DFT results

formula	symmetry	system	functional	average volume per atom [Å^3/atom]	lab value
SnGeSi	#44	(100) biaxial strain, ε = -1.6%	GFN1-xTB (tight binding)	25	-
LiAlO2	P63/mmc	-	DFT-r2SCAN	10	LiAlO2 (P41212): volume 10.52 Å³/atom (diffraction)